First-principles data

Task: estimate the r²SCAN+rVV10 result for arsenopyrite-type RhP2 in P21/c.
Answer: volume 15.0 Å³ per atom

Task: estimate the r²SCAN+rVV10 result for Pd$_2$Au$_2$MoTe$_5$ in P$\bar{1}$, triclinic.
Answer: formation energy -0.19 eV per atom

As measured, InOF (Fddd) has a volume of 12.48 Å³/atom (diffraction).
Task: estimate the DFT (r2SCAN) result for InOF in Fddd, orthorhombic.
Answer: volume 12.6 Å³ per atom

Q: What does DFT (r2SCAN) give for Ru4C in P2/m?
A: The magnetic moment is 0.00 μB per atom.